When the (010) surface of CaZnAs (space group C2/m) (12.6 Å film) is calculated with HSE, the calculated Eg (direct) is 1.140 eV.

We ran r²SCAN on tin substituting for gallium (Sn_Ga) in monoclinic MgGaAlO4 (space group C2/m, #12) (1 of 6 replaced) (remark: doubtful: the moment doesn't fit the electron count, so bands are partly filled on this k-mesh) and found that its total spin magnetic moment of the cell is 0.778 μB and its maximum local spin moment is 0.155 μB.

We ran r²SCAN on antimony substituting for sulfur (Sb_S) (site 4 of 5) in 15R-ZnS (space group R3m, #160) (Sb doping level: 6.67%) (remark: doubtful: the moment doesn't fit the electron count, so bands are partly filled on this k-mesh) and found that its total spin magnetic moment of the cell is 0.752 μB and its maximum local spin moment is 0.192 μB.

When a neutral native sodium interstitial (Na_i) in O3-NaTiS2 (space group R-3m, #166) (28-atom cell, chemical potentials of the pure elements) is calculated with r²SCAN, the defect formation enthalpy ΔHf is 1.79 eV.

We ran HSEsol on LiAlSe2 (space group I-42d) and found that its calculated band gap is 3.87 eV. In the lab, LiAlSe2 (Pna21) shows a band gap of 3.6 eV (powder, optical band gap).

When thallium substituting for indium (Tl_In) in tetragonal Cu2InAlSe4 (space group I-42m, #121) (1 of 4 replaced) is calculated with PET-OMat-S (machine-learned potential), the substitution energy is 0.83 eV.

We ran rev-vdW-DF2 on monoclinic InSbSe (space group Pm, #6) and found that its calculated band gap is 0.71 eV.

When a (110) slab of tetragonal RhCu5 (space group P4/mmm, #123) (3.7 Å slab) is calculated with r²SCAN, the mean NN distance is 2.450 angstrom, the geometric slab thickness excluding atomic radii is 1.762 angstrom and the shortest interatomic distance is 2.430 angstrom.